Simulation summary

Crystal	Symmetry	System	Theory	Remark	Result	expt.
Pb2ZrTiO6	P4/mmm	-	PBEsol	-	B$_0$ 179 GPa	PbZr0.5Ti0.5O3 (alloy): bulk modulus = 76 GPa (ceramic, sample possibly porous)
Ge$_3$Si	P$\bar{4}$m2, No. 115	-	PET-OMAD-S (machine-learned potential)	-	Hill shear modulus 42.72 GPa; Hill Young's modulus E$_H$ 106.5 GPa; elastic constant C$_{11}$ 134.5 GPa; elastic constant C$_{12}$ 26.79 GPa; elastic constant C$_{13}$ 49.29 GPa; elastic constant C$_{33}$ 110.4 GPa	-
Ga$_8$MnEu$_2$	P4/mmm, No. 123	-	PBE+U	-	V/N 20 Å³/atom	-
Al$_{10}$CoMo	R$\bar{3}$, No. 148	-	EAM (force field)	doubtful: it relaxed to a cell whose proportions differ from the given one's by over 8%	B$_0$ 77 GPa	-
NbBiLi$_2$O$_6$	R3, No. 146	-0.5% (0001) biaxial strain	PBEsol	-	V/N 11 Å³/atom	-
K4PtPdF12	R-3m	-	PBE	-	E$_{form}$ -2.1 eV per atom	-
Al$_2$GaBAs$_4$	Pmm2, No. 25	-	PBEsol	without LO-TO splitting	highest Γ-point phonon frequency 572 cm-1	-
GeSi$_3$	R3m, No. 160	ε$_{biax}$ = +2% in the (0001) plane, all other strains zero	GFN1-xTB (tight binding)	without LO-TO splitting	highest Γ-point phonon frequency 402 cm-1	Si0.75Ge0.25 (diamond-type random alloy, Fd-3m): highest zone-centre phonon = 502 cm⁻¹ (film, 300 K, Raman scattering)
NbS2	-	sheet, +3% biaxial strain in its plane	PBEsol	-	mean distance to the closest neighbouring atom 2.479 Å; separation of the outermost nuclei along the surface normal 2.995 Å; shortest center-to-vertex distance in the Nb coordination polyhedron 2.479 Å; first-shell Nb bond distance (max.) 2.479 Å	-
Ga$_3$In$_4$P$_2$As$_5$	R3m, No. 160	-	MACE-MPA-0 (machine-learned potential)	-	elastic constant C$_{44}$ 21.60 GPa	-
Al$_5$InN$_6$	P3m1, No. 156	5 GPa	PBEsol	-	volume change -2.511 %	-
Ga$_2$HgBa$_2$O$_6$	R$\bar{3}$m, No. 166	-	MACE-MPA-0 (machine-learned potential)	without LO-TO splitting	highest Γ-point phonon frequency 671 cm-1	-
GaAl2P3	I-4m2	-	PBEsol	-	V/N 20 Å³/atom	-
ZnMgPI	P3m1, No. 156	-	SevenNet-0 (machine-learned potential)	-	V/N 30 Å³/atom	-
ScGaN$_2$	P3m1, No. 156	-	GW (G₀W₀@PBE)	-	theoretical min. direct gap 3.205 eV	-
KFeRuF6	Imma	-	r2SCAN	-	highest spin moment of any atom 3.930 μB	-
Al$_2$Sc$_5$N$_7$	R$\bar{3}$m, No. 166	-	PBE	-	V/N 11 Å³/atom	-
Ge$_3$N$_4$	P31c, No. 159	-	LDA	-	theoretical bandgap energy 2.4 eV	-
ZnNiMg	Imma, No. 74	-	PBE	-	theoretical bandgap energy 0.0 eV	-
NbTaO$_5$	Pm, No. 6	[001] axis strained uniaxially by +2%	GW (G₀W₀@PBE)	-	theoretical bandgap energy 3.5 eV	-
InCu$_2$GaO$_4$	C2/m, No. 12	-	LDA	-	E$_{form}$ -1.4 eV per atom	-
Mo$_4$ZrHf	F$\bar{4}$3m, No. 216	15 GPa	MACE-MPA-0 (machine-learned potential)	-	lowest zone-centre optic mode frequency (negative when imaginary) 124.4 cm-1	-
Ga$_3$InN$_4$	Pc, No. 7	-	GLLB-SC	-	electron effective mass 0.14 m_0	-
NbRuO$_4$	Cmmm, No. 65	-	LDA	doubtful: it includes the strain energy of another functional's geometry	E$_{form}$ -2.2 eV per atom	-